TM gives trigonal TlPtPO6 in P312, no. 149 a volume per atom of 11.1 Å³/atom. LAK predicts that tetragonal Pb3GeSe4 in I4/mmm, no. 139 has a volume per atom of 29.7 Å³/atom. GGA-PBEsol predicts that Li9NS3 in Pm-3m has a volume per atom of 12.5 Å³/atom. SevenNet-0+D3(BJ) (machine-learned potential) predicts that triclinic C6H18N8O6S2 in P-1, no. 2 (biaxial ε∥ = -1.2%, (001) plane) has a volume per atom of 9.0 Å³/atom. Experimentally, unstrained C6H18N8O6S2 (P-1) has a volume of 9.19 Å³/atom (100 K, diffraction). r2SCAN+D3(BJ)-ATM gives rhombohedral Sc3Ga2Al2N7 in R3m, no. 160 (uniaxial strain ε = -1.2% along [11-20]) a volume per atom of 9.8 Å³/atom. HSE predicts that tetragonal ordered PbSe0.5S0.5 in P4/mmm, no. 123 has a volume per atom of 28.0 Å³/atom. r²SCAN predicts that monoclinic Ta2W3Ni in C2, no. 5 (external pressure of 8 GPa) has a volume per atom of 15.6 Å³/atom. rVV10 predicts that triclinic C8H8OS2 in P-1, no. 2 (biaxial ε∥ = +0.5%, (001) plane) has a volume per atom of 10.3 Å³/atom. In experiments on unstrained C8H8OS2 (P-1), the volume is 10.56 Å³/atom (123 K, diffraction). rev-vdW-DF2 gives rhombohedral SiCl3 in R-3, no. 148 (biaxial ε∥ = -2.4%, (0001) plane) a volume per atom of 27.2 Å³/atom. PET-OMAD-S (machine-learned potential) gives tetragonal ordered CsBa0.5Sr0.5TeF in P4mm, no. 99 (external pressure of 4.5 GPa) a volume per atom of 27.9 Å³/atom. GGA-PBEsol gives tetragonal Ba2CoPtN in P4/mmm, no. 123 (external pressure of 2 GPa) a volume per atom of 21.3 Å³/atom. r²SCAN gives Y3ScGa4 in Im-3m a volume per atom of 21.7 Å³/atom. GGA-PBEsol gives LaMnSbO6 in P312 (at 3 GPa) a volume per atom of 12.8 Å³/atom. r2SCAN+rVV10 predicts that Ta3VNi2 in Fmm2 has a volume per atom of 14.7 Å³/atom. r²SCAN predicts that tetragonal ordered In0.75Ga0.25As in I4/mmm, no. 139 (biaxial ε∥ = +0.8%, (001) plane) has a volume per atom of 22.4 Å³/atom. GGA-PBEsol predicts that tetragonal Li2MgSnS4 in I-4, no. 82 has a volume per atom of 22.1 Å³/atom. r²SCAN predicts that hexagonal Hf6SnBi2 in P-6, no. 174 has a volume per atom of 22.8 Å³/atom. SevenNet-0 (machine-learned potential) predicts that orthorhombic SnSi2O6 in C222, no. 21 (33% unlike-species pairs, P2 ordering) has a volume per atom of 16.3 Å³/atom. rVV10 predicts that monoclinic C2N4O4S3 in C2/c, no. 15 (biaxial ε∥ = -3%, (001) plane) has a volume per atom of 14.2 Å³/atom. In the lab, unstrained C2N4O4S3 (C2/c) shows a volume of 15.61 Å³/atom (293 K, diffraction). GGA-PBEsol predicts that tetragonal SrIrGe3 in I4mm, no. 107 (uniaxial strain ε = +0.75% along [110]) has a volume per atom of 20.0 Å³/atom. r2SCAN+D3(BJ) gives monoclinic ordered MoReS0.5Se3.5 in Cm, no. 8 (uniaxial strain ε = -1.6% along [001]) a volume per atom of 19.9 Å³/atom. EAM (force field) gives monoclinic Au6CuAl2 in C2/m, no. 12 (biaxial ε∥ = +3.6%, (001) plane) a volume per atom of 17.1 Å³/atom. EAM (force field) predicts that L12 FePd3 (external pressure of 2.5 GPa) has a volume per atom of 13.9 Å³/atom. r²SCAN gives monoclinic BaSeP2O8 in C2/m, no. 12 (biaxial ε∥ = -3%, (001) plane) a volume per atom of 13.3 Å³/atom.